Calculated properties

HSE run on PtO2 [No. 166] finished: computed smallest direct band-gap energy E_g,dir = 3.61 eV, computed band gap with SOC = 3.19 eV, computed smallest direct gap including spin–orbit coupling (SOC) = 3.63 eV; vs observed: PtO2 (P-3m1): band gap 1.8 eV (nanostructure, quoted from Jin et al.)